Simulation summary

## ZrMoCN [R3m]
MACE-MPA-0 (machine-learned potential) results
remark: without LO-TO splitting
highest zone-center phonon frequency: 459 cm⁻¹

## Ru2 Si1 Sn1 [P-6m2]
PET-OMat-S (machine-learned potential) results
remark: without LO-TO splitting
highest zone-center phonon frequency: 365 cm⁻¹

## Ag2PtF6 [P-3m1]
PBE results
remark: without LO-TO splitting
highest zone-center phonon frequency: 541 cm⁻¹

## Hf2 La1 Na1 O6 [P4/mmm]
MACE-MPA-0+D3(BJ) (machine-learned potential) results
remark: without LO-TO splitting
highest zone-center phonon frequency: 808 cm⁻¹

## HfSe2 [P42/nmc]
LDA results
remark: without LO-TO splitting
highest zone-center phonon frequency: 237 cm⁻¹

## ScCuS2 [P3m1]
PBEsol results
remark: without LO-TO splitting
highest zone-center phonon frequency: 371 cm⁻¹

## Co1 Pt1 Si1 [F-43m]
r²SCAN results
remark: without LO-TO splitting
highest zone-center phonon frequency: 388 cm⁻¹

## Ge3 Sn1 [P-3m1], (0001)-plane biaxial strain: +1.5%
PET-OMAD-S (machine-learned potential) results
remark: without LO-TO splitting
highest zone-center phonon frequency: 260 cm⁻¹

## Al3 As1 Sb2 [Imm2], (001)-plane biaxial strain: -1%
PBE results
remark: without LO-TO splitting
highest zone-center phonon frequency: 337 cm⁻¹

## Pb1 Se1 [Cmcm], -1.2% uniaxial strain parallel to [100]
GFN1-xTB (tight binding) results
remark: doubtful: it relaxed to a cell whose proportions differ from the given one's by over 8%; without LO-TO splitting
highest zone-center phonon frequency: 189 cm⁻¹

## wurtzite SiC
SevenNet-l3i5 (machine-learned potential) results
remark: without LO-TO splitting
highest zone-center phonon frequency: 787 cm⁻¹
experiment: SiC (3-layer polytype, F-43m): highest zone-centre phonon = 795 cm⁻¹ (Raman)

## cotunnite-type BaCl2
r²SCAN results
remark: without LO-TO splitting
highest zone-center phonon frequency: 204 cm⁻¹

## Li1 Mg1 N1 [Pnma]
PBEsol results
remark: without LO-TO splitting
highest zone-center phonon frequency: 610 cm⁻¹

## 4H-Cu
PET-OMat-S (machine-learned potential) results
remark: without LO-TO splitting
highest zone-center phonon frequency: 246 cm⁻¹

## Li1 P1 Se2 [C2/m]
PET-OMat-S (machine-learned potential) results
remark: without LO-TO splitting
highest zone-center phonon frequency: 382 cm⁻¹

## F8 K1 Mg2 Sc1 [Cm]
PET-MAD-S 1.6 (machine-learned potential) results
remark: without LO-TO splitting
highest zone-center phonon frequency: 619 cm⁻¹